DFT results

We ran GGA-PBE on tetragonal NaFeAs (space group #129) (-1.2% biaxial strain in the (001) plane) and found that its density of states within about 0.2 eV of the Fermi level is 0.525 states/eV per atom. We ran r²SCAN on L11 NiCu (-3.6% biaxial strain in the (0001) plane, other dimensions held) (remark: doubtful) and found that its magnetic moment is 0.13 μB/atom. When monoclinic Cd5HgSe6 (space group #8) (+1.2% uniaxial strain along [100]) is calculated with Stillinger-Weber (force field), the volume is 27.9 Å³/atom. Experimentally, unstrained BiOCl (PbFCl type, P4/nmm) has a = 3.891, c = 7.369 Å (299 K). Experimentally, unstrained BiOCl (tetragonal, P4/nmm) has a density of 7.72 g/cm³ (298 K). We ran PBE+D3(BJ) on tetragonal BiOCl (space group #129) (+1.5% uniaxial strain along [110]) and found that its lattice constant a is 3.934 Å, its lattice constant c is 7.263 Å, its density is 7.697 g/cm³, its mean distance to the nearest neighbour is 2.577 Å, its shortest distance from O to its first shell of neighbours is 2.337 Å and its longest distance from O to its first shell of neighbours is 2.337 Å. We ran GGA-PBEsol on monoclinic PtNi4Zn5 (space group #12) (-3% uniaxial strain along [100]) and found that its longest distance from Ni to its first shell of neighbours is 2.772 Å and its mean transverse strain is 1.270 %. When rhombohedral CuInO3 (space group #160) is calculated with GGA-PBE, the volume is 11.9 Å³/atom. When hexagonal VN (space group #194) (on the lattice of MoN) is calculated with GGA-PBEsol, the mean distance to the nearest neighbour is 2.155 Å and the mean distance from the V site to its 6 nearest neighbours is 2.162 Å. As measured, unstrained HfO2 (monoclinic, P21/c) has a smallest direct gap of 5.61 eV (powder, 300 K, diffuse reflectance). When t-HfO2 (-1.6% uniaxial strain along [100]) is calculated with B3LYP, the computed smallest direct gap is 6.672 eV. We ran GGA-PBEsol on InGaPAs (space group P-4m2) and found that its hole mass (harmonic mean over directions) is 0.075 m_e. We ran GGA-PBEsol on trigonal ScInGa2S6 (space group #164) and found that its electron effective mass is 0.23 m_e. When WN (phase not stated) is measured, the density is 15940 kg/m³. When hexagonal WN (space group #194) is calculated with GGA-PBE, the density is 16.04 g/cm³, the mean distance to the nearest neighbour is 2.197 Å, the lattice constant a is 2.852 Å, the lattice constant c is 5.816 Å and the mean distance from the W site to its 6 nearest neighbours is 2.197 Å. We ran MACE-MPA-0 (machine-learned potential) on rock salt ScSe (+1.6% uniaxial strain along [111]) and found that its energy relative to the unstrained cell is 0.899 meV/atom and its uniaxial stress, positive in tension is 0.887 GPa.